[r2SCAN+SOC] WTeO6 (P4/mmm), 15 GPa: average volume per atom = 12.7 Å³ per atom
[MACE-MPA-0 (machine-learned potential)] Ti7Nb (Im-3m): average volume per atom = 17.1 Å³ per atom
[DFT (PBEsol)] KEuPd5Cu5 (Cmm2): average volume per atom = 16.5 Å³ per atom
[optB88-vdW] SrZn2N2 (P2/m), +1.6% strain applied along the [100] axis: average volume per atom = 15.2 Å³ per atom
[DFT (PBEsol)] ZnCd3S3Se (P1), P1-type order, 42% pairs of dissimilar atoms: average volume per atom = 24.1 Å³ per atom
[revPBE] TaMoN (P3m1): average volume per atom = 13.1 Å³ per atom [experimental value: TaMoN (P4/nmm): volume = 12.34 Å³/atom (diffraction)]
[DFT (PBE)] cubic boron arsenide: average volume per atom = 14.0 Å³ per atom [experimental value: volume = 13.63 Å³/atom (diffraction)]
[MACE-MPA-0 (machine-learned potential)] SrFe2PbO6 (P4/mmm), 4 GPa: average volume per atom = 12.0 Å³ per atom